[GW (G0W0 from HSE06)] Cd3Mg2Se4Te (#44): theoretical smallest direct gap = 2.147 eV
[DFT-HSE06] RuGe (#12): theoretical band gap = 0.0 eV [measured: RuGe (B20 cubic, P213): band gap = 0.15 eV (ceramic, electrical resistivity)]
[r2SCAN-L] ZrSnPtSe6 (#156), biaxial ε∥ = +1%, (0001) plane: theoretical band gap = 0.2 eV
[r2SCAN+rVV10] Sr3Fe2O4Br2 (I4/mmm): net moment = 0.7 μB per atom
[rMGGAC] CuS (#160): theoretical band gap = 0.0 eV
[DFT-PBEsol] Ni3GaVSe8 (R3m), on the lattice of Mn3GaVSe8: density of states within about 0.4 eV of the Fermi level = 0.536 states/eV per atom
[MS2] CoCl2 (#225) (remark: not the ground state; doubtful: it includes the strain energy of another functional's geometry): energy relative to the R-3m structure = 364.8 meV/atom
[DFT-r2SCAN] MnCr3Co (I4mm) (remark: doubtful): density of states within about 0.2 eV of the Fermi level = 0.689 states/eV per atom, spin polarisation near the Fermi level = -14.42 %, largest spin moment on one atom = 3.389 μB
[r2SCAN+rVV10] Li14Mn2O9 (P-3), +3% biaxial strain in the (0001) plane, other dimensions held: net moment = 0.4 μB per atom
[DFT-PBEsol] MgCdZn2Se4 (#119): volume = 20 Å³ per atom
[DFT-PBEsol] V8Au (I4/mmm), +2% uniaxial strain along [001], other dimensions held: density of states within about 0.2 eV of the Fermi level = 1.016 states/eV per atom, energy relative to the unstrained cell = 4.556 meV/atom, uniaxial stress, positive in tension = 5.601 GPa
[DFT-PBEsol] ordered Sn0.5Ge2.5Pb (#25): volume = 28 Å³ per atom
[SevenNet-l3i5 (machine-learned potential)] ZnRhCl6 (#148): elastic constant C44 = 12.59 GPa, Poisson's ratio (Hill average) = 0.304, longitudinal speed of sound in a polycrystal = 3.704 km/s, transverse speed of sound in a polycrystal = 1.965 km/s, elastic Debye temperature = 235.2 K
[PBEsol+SOC] VCo2Si (#225): density of states within about 0.2 eV of the Fermi level = 1.168 states/eV per atom, largest spin moment on one atom = 0.951 μB, largest orbital moment on one atom, in size = 0.022 μB
[DFT-r2SCAN] In5P2AsSb2 (#119): elastic constant C44 = 35.15 GPa, Poisson's ratio (Hill average) = 0.286, Vickers hardness (empirical estimate) = 4.109 GPa, longitudinal speed of sound in a polycrystal = 4.135 km/s, transverse speed of sound in a polycrystal = 2.264 km/s, elastic Debye temperature = 242.3 K
[DFT-r2SCAN] BaCuO2 (#65): longest distance from Ba to its first shell of neighbours = 2.883 Å
[SevenNet-l3i5 (machine-learned potential)] Zr3TiBi4 (P3m1): volume = 26 Å³ per atom
[DFT-HSE06] RbFeSe2 (#15): theoretical band gap = 2.0 eV
[TASK] zinc-blende CdS (#216), applied [110]–[001] shear of +0.75%: mean electron mass = 0.21 electron masses [measured: unstrained CdS (P63mc): electron mass = 0.2 m_e (300 K)]
[HISS] C10H24N2NiO6 (C2), at 1 GPa: net moment = 0.0 μB per atom
[DFT-r2SCAN] Li2CaZrAs4 (#99), biaxial ε∥ = +1.5%, (110) plane: volume = 19 Å³ per atom
[DFT-PBEsol] BaTl2MoWO8 (#160): mean electron mass = 1.41 electron masses
[MACE-MPA-0 (machine-learned potential)] PbHg2SeTe2 (I4/mmm): volume = 30 Å³ per atom
[DFT-PBEsol] Ba3SnF2 (Cmcm), at 1 GPa: median energy of the optical transitions = 1.903 eV
[r2SCAN0] KAg3ZrSe2S2 (#35), biaxial ε∥ = +1%, (001) plane: theoretical smallest direct gap = 3.828 eV
[DFT-PBEsol] MnFeNi6 (#123): density of states within about 0.4 eV of the Fermi level = 0.926 states/eV per atom, spin polarisation near the Fermi level = -16.17 %, largest spin moment on one atom = 3.182 μB
[HSE06+D3] C6Br4O6Ru2 (C2/m), +3.6% shear strain between [100] and [010]: theoretical band gap = 3.5 eV
[DFT-r2SCAN] Al4Zr2C5 (#166), biaxial ε∥ = -0.75%, (10-10) plane: volume = 12 Å³ per atom [measured: unstrained Al4Zr2C5 (R3m): volume = 11.86 Å³/atom (diffraction)]
[MACE-MPA-0 (machine-learned potential)] MgLaYAl (#129): volume = 27 Å³ per atom
[EAM (force field)] Ti2MoAl3 (#65) (remark: without LO-TO splitting): top optical phonon = 279 cm⁻¹
[N12] YGeTaO6 (#149): theoretical band gap = 3.5 eV
[MACE-MPA-0 (machine-learned potential)] TiMnFePt (#47) (remark: doubtful: it relaxed to a cell whose proportions differ from the given one's by over 8%): volume = 14 Å³ per atom